First-principles data

BaSF6 (space group C2, #5) by DFT (PBEsol) → static permittivity 12.6
MgZn6S7 (space group R3m, #160) by hybrid DFT (HSE06) → computed band gap 3.42 eV
PbCd4Te2Se3 (space group Cm, #8) by DFT (r2SCAN) → static permittivity 11.4
CsLiPdO2 (space group C2/m) by HISS → mean electron mass 0.62 electron masses
Mn2IrGe (space group P4/mmm, #123) by DFT (r2SCAN) → energy of formation -0.30 eV per atom
KSbTe2 (space group R3m, #160) by AK13 → mean electronic relative permittivity 10.08, long-wavelength refractive index (mean over directions) 3.175
ordered Mg0.5Zn0.5O (space group P4/nmm, #129), 4/4 superlattice by G0W0+BSE → refractive index at 589 nm with excitons 1.889
RbLiZnS2 (space group C2/c, #15) by DD-r²SCANH+SOC → computed band gap 4.83 eV
Li2ScGaSe4 (space group I-4, #82) by DFT (r2SCAN) → energy of formation -1.34 eV per atom
RbCsCd2As2 (space group P-3m1, #164), with the lattice vectors of RbCsZn2As2 by DFT (PBEsol) (remark: without LO-TO splitting) → top optical phonon 272 cm⁻¹
MgCN2 (space group P63/mmc, #194), at 4.5 GPa by PET-OMAD-S (machine-learned potential) → volume 10.4 Å³ per atom
LaSeO3Cl (space group P21/m, #11) by r²SCAN+D4 (remark: without LO-TO splitting) → top optical phonon 859 cm⁻¹
Y3Sc2InN6 (space group P2/m, #10) by vdW-DF2 (remark: doubtful: it includes the strain energy of another functional's geometry) → energy of mixing from Sc5InN6 and Y5InN6 in the P2/m structure 46.97 meV/atom
MoSi2C3 (space group P63mc, #186) by MS-PBEl → computed band gap 0.00 eV
D03 Mg3Y (space group Fm-3m, #225) by DFT (PBEsol) → computed band gap 0.00 eV
SrBeAsH (space group P3m1, #156) by r²SCAN+D3(BJ)-ATM → mean electronic relative permittivity 7.749, long-wavelength refractive index (mean over directions) 2.784
Hg4ZnS3Se2 (space group R3m, #160) by DFT (PBEsol) → volume 25.4 Å³ per atom
TiRhSb (space group F-43m, #216), with the lattice vectors of TiRhBi by WC → computed smallest direct gap 1.508 eV
Ga2S2Se (space group Cc) by DFT (PBEsol) → energy of formation -0.65 eV per atom
SrLaAgGe (space group F-43m, #216) by hybrid DFT (HSE06) → computed band gap 0.00 eV
SrMgSe2 (space group R-3m, #166) by DFT (PBEsol) → volume 24.7 Å³ per atom
CdSnSe (space group P3m1) by AM05 → density of states within about 0.2 eV of the Fermi level 0.339 states/eV per atom, mean Fermi velocity 7.829 10⁵ m/s
Ta3P5 (space group Cmcm), +3% biaxial strain in the (010) plane by DFT (PBEsol) (remark: doubtful: it relaxed to a cell whose proportions differ from the given one's by over 8%) → lowest optical phonon at the zone centre (negative if imaginary) 38.81 cm⁻¹
Cd2Hg3Te5 (space group R3m) by hybrid DFT (HSE06) → computed smallest direct gap 0.388 eV
Cu2ZnGeTe2Se2 (space group P1, #1) by DFT (r2SCAN) (remark: doubtful: the gap is so narrow that the bands may be inverted) → hole mass (harmonic mean over directions) 0.141 m_e
PtGe (space group P213, #198) by DFT (PBEsol) → lowest optical phonon at the zone centre (negative if imaginary) 39.57 cm⁻¹
ZnInAl (space group P4/nmm, #129) by PET-OMAD-S (machine-learned potential) → energy of formation 0.04 eV per atom
Ga3P2As (space group Pmn21) by PET-OMAD-S (machine-learned potential) → mean lattice thermal conductivity at 300 K 26.63 W/(m K), mean lattice thermal conductivity at 300 K with a single isotope of each element 27.30 W/(m K)
WN2 (space group Fd-3m), +1.2% biaxial strain in the (001) plane by MS1 → volume 26.0 Å³ per atom [experimental value: unstrained WN2 (R-3m): volume = 13.18 Å³/atom (diffraction)]
VSiGe (space group P3212, #153) by AM05 → energy of formation -0.42 eV per atom
Ru2PdAl3 (space group Cmmm, #65) by LAK (remark: doubtful: it includes the strain energy of another functional's geometry) → energy of formation -0.86 eV per atom
Sc2MnAuC (space group P4/mmm, #123), at 4 GPa by HSE03 (remark: not the ground state) → volume 15.9 Å³ per atom